First-principles data

PET-MAD-S 1.6+D3(BJ) (machine-learned potential) gives YScN2 in C2/m a shear modulus (Hill average) of 138.2 GPa and a Young's modulus (Hill average) of 323.6 GPa.

PBE+D3(BJ) predicts that Cd3S2Se in C2 (remark: doubtful) has a shear modulus (Hill average) of 19.22 GPa, a Young's modulus (Hill average) of 37.10 GPa, a Poisson's ratio (Hill average) of -0.035, a longitudinal speed of sound in a polycrystal of 2.482 km/s, a transverse speed of sound in a polycrystal of 1.784 km/s and an elastic Debye temperature of 205.0 K.

PET-MAD-S 1.6 (machine-learned potential) gives rock-salt ScN in Fm-3m a shear modulus (Hill average) of 171.0 GPa, a Young's modulus (Hill average) of 400.2 GPa, an elastic constant C11 of 423.3 GPa, an elastic constant C12 of 91.72 GPa, an elastic constant C44 of 174.6 GPa and a Poisson's ratio (Hill average) of 0.170.

SevenNet-0+D3(BJ) (machine-learned potential) gives LiBaF3 in Pm-3m a shear modulus (Hill average) of 38.51 GPa, a Young's modulus (Hill average) of 97.08 GPa, an elastic constant C11 of 119.0 GPa, an elastic constant C12 of 41.80 GPa, an elastic constant C44 of 38.46 GPa and a Poisson's ratio (Hill average) of 0.260. As measured, it has a shear modulus of 45.78 GPa (single crystal, 293 K, Hill average of single-crystal constants, ultrasonic pulse), a C11 of 130 GPa, a C12 of 46.5 GPa, a C44 of 48.7 GPa and a Poisson's ratio of 0.244 (single crystal, 293 K, Hill average of single-crystal constants, ultrasonic pulse).

PBE gives Pb2ZrSnO6 in Cm a shear modulus (Hill average) of 57.33 GPa, a Young's modulus (Hill average) of 147.6 GPa, a Poisson's ratio (Hill average) of 0.287, a longitudinal speed of sound in a polycrystal of 4.866 km/s and a transverse speed of sound in a polycrystal of 2.657 km/s.

PBE gives magnesium germanium nitride in P3m1 a shear modulus (Hill average) of 70.11 GPa, a Young's modulus (Hill average) of 177.8 GPa, an elastic constant C11 of 233.9 GPa, an elastic constant C12 of 88.57 GPa, an elastic constant C13 of 59.31 GPa and an elastic constant C33 of 267.6 GPa.

SevenNet-0 (machine-learned potential) predicts that K2AuCuO4 in Amm2 has a shear modulus (Hill average) of 15.84 GPa, a Young's modulus (Hill average) of 41.84 GPa, a Poisson's ratio (Hill average) of 0.321, a longitudinal speed of sound in a polycrystal of 3.728 km/s, a transverse speed of sound in a polycrystal of 1.915 km/s and an elastic Debye temperature of 237.8 K.

PET-OMat-S+D3(BJ) (machine-learned potential) gives BN in F-43m a shear modulus (Hill average) of 364.7 GPa, a Young's modulus (Hill average) of 828.0 GPa, an elastic constant C11 of 760.7 GPa, an elastic constant C12 of 187.1 GPa, an elastic constant C44 of 428.3 GPa and a Poisson's ratio (Hill average) of 0.135. Measurements on it find a shear modulus of 409 GPa (cubic), a Young's modulus of 850 GPa (cubic, polycrystal, bulk, 100 nm indent depth, nanoindentation), a C11 of 820 GPa, a C12 of 190 GPa, a C44 of 480 GPa and a Poisson's ratio of 0.15 (cubic).

MACE-MPA-0 (machine-learned potential) predicts that PbSiGe2 in P-4m2 has a shear modulus (Hill average) of 16.36 GPa, a Young's modulus (Hill average) of 43.41 GPa, an elastic constant C11 of 64.44 GPa, an elastic constant C12 of 25.14 GPa, an elastic constant C13 of 34.25 GPa and an elastic constant C33 of 60.30 GPa.

MACE-MPA-0+D3(BJ) (machine-learned potential) predicts that Zn2PI in P3m1 has a shear modulus (Hill average) of 9.56 GPa, a Young's modulus (Hill average) of 26.54 GPa, an elastic constant C11 of 85.74 GPa, an elastic constant C12 of 47.68 GPa, an elastic constant C13 of 13.61 GPa and an elastic constant C33 of 55.56 GPa.

GFN1-xTB (tight binding) predicts that wurtzite SiGe in P63mc has a shear modulus (Hill average) of 37.98 GPa, a Young's modulus (Hill average) of 97.60 GPa, an energy relative to the P3m1 structure of 14.54 meV/atom, a Poisson's ratio (Hill average) of 0.285 and a Vickers hardness (empirical estimate) of 5.735 GPa.

MACE-MPA-0 (machine-learned potential) predicts that ordered Hf0.5Zr0.5N in P4/mmm (cell parameters taken from HfTiN2) has a shear modulus (Hill average) of 175.2 GPa, a Young's modulus (Hill average) of 464.2 GPa, an elastic constant C11 of 651.1 GPa, an elastic constant C12 of 412.1 GPa, an elastic constant C13 of 246.3 GPa and an elastic constant C33 of 857.3 GPa.

MACE-MPA-0 (machine-learned potential) predicts that Ta in Im-3m has a shear modulus (Hill average) of 34.28 GPa, a Young's modulus (Hill average) of 97.35 GPa, an elastic constant C11 of 240.6 GPa, an elastic constant C12 of 184.0 GPa and an elastic constant C44 of 38.96 GPa. Experimentally, it has a shear modulus of 69 GPa (annealed), a Young's modulus of 185 GPa (bcc), a C11 of 260.2 GPa (bcc, 298 K), a C12 of 161 GPa (bcc, single crystal, 298 K) and a C44 of 82.6 GPa (cubic, single crystal, 298 K).

SevenNet-l3i5 (machine-learned potential) predicts that Mg2SnPI3 in P4/mmm has a shear modulus (Hill average) of 24.95 GPa, a Young's modulus (Hill average) of 62.80 GPa, an elastic constant C11 of 93.86 GPa, an elastic constant C12 of 17.32 GPa, an elastic constant C13 of 16.77 GPa and an elastic constant C33 of 101.1 GPa.

PET-OMat-S (machine-learned potential) predicts that Sn3CGe2 in P3m1 has a shear modulus (Hill average) of 28.16 GPa, a Young's modulus (Hill average) of 71.77 GPa, an elastic constant C11 of 88.25 GPa, an elastic constant C12 of 35.37 GPa, an elastic constant C13 of 29.17 GPa and an elastic constant C33 of 115.3 GPa.

r2SCAN gives ZB indium(III) phosphide a shear modulus (Hill average) of 34.84 GPa, a Young's modulus (Hill average) of 89.26 GPa, an elastic constant C11 of 97.76 GPa, an elastic constant C12 of 52.89 GPa and an elastic constant C44 of 46.81 GPa. Experimentally, it has a shear modulus of 34 GPa, a Young's modulus of 86 GPa, a C11 of 102.2 GPa (single crystal, 298 K), a C12 of 57.6 GPa (cubic ZnS structure) and a C44 of 46 GPa (cubic ZnS structure).

PET-OMAD-S (machine-learned potential) predicts that Ta3Si5C8 in P-4 has a shear modulus (Hill average) of 83.79 GPa, a Young's modulus (Hill average) of 220.5 GPa, an elastic constant C11 of 292.4 GPa, an elastic constant C12 of 154.7 GPa, an elastic constant C13 of 153.9 GPa and an elastic constant C33 of 288.6 GPa.

SevenNet-0 (machine-learned potential) gives InGaAlSb3 in P3m1 a shear modulus (Hill average) of 14.00 GPa, a Young's modulus (Hill average) of 37.73 GPa, an elastic constant C11 of 59.65 GPa, an elastic constant C12 of 32.21 GPa, an elastic constant C13 of 30.77 GPa and an elastic constant C33 of 64.58 GPa.

PET-OMAD-S (machine-learned potential) gives bct silicon in I4/mmm a shear modulus (Hill average) of 35.58 GPa, a Young's modulus (Hill average) of 93.37 GPa, an elastic constant C11 of 111.7 GPa, an elastic constant C12 of 72.28 GPa, an elastic constant C13 of 52.72 GPa and an elastic constant C33 of 172.4 GPa. Experimentally, Si (Fd-3m) has a shear modulus of 66.5 GPa and a Young's modulus of 161 GPa (polycrystal, polysilicon).

EAM (force field) predicts that Co2Ni in P4/nmm has a shear modulus (Hill average) of 68.68 GPa, a Young's modulus (Hill average) of 182.6 GPa, a Poisson's ratio (Hill average) of 0.329, a longitudinal speed of sound in a polycrystal of 5.527 km/s, a transverse speed of sound in a polycrystal of 2.790 km/s and an elastic Debye temperature of 417.8 K.

MACE-MPA-0 (machine-learned potential) predicts that InLiO in P4/mmm has a shear modulus (Hill average) of 31.23 GPa, a Young's modulus (Hill average) of 81.81 GPa and a highest zone-centre vibration of the computed cell of 362.2 cm⁻¹.

r2SCAN predicts that rock salt barium selenide in Fm-3m has a shear modulus (Hill average) of 22.90 GPa, a Young's modulus (Hill average) of 57.38 GPa, an elastic constant C11 of 88.08 GPa, an elastic constant C12 of 14.01 GPa and an elastic constant C44 of 16.42 GPa.

PET-MAD-S 1.6+D3(BJ) (machine-learned potential) predicts that ordered W0.25Mo0.75S2 in Pmm2 has a shear modulus (Hill average) of 45.44 GPa, a Young's modulus (Hill average) of 110.0 GPa and a Poisson's ratio (Hill average) of 0.211.

r2SCAN gives InBPSb in R3m a shear modulus (Hill average) of 49.47 GPa, a Young's modulus (Hill average) of 122.2 GPa, an elastic constant C11 of 144.7 GPa, an elastic constant C12 of 39.30 GPa and an elastic constant C13 of 34.45 GPa.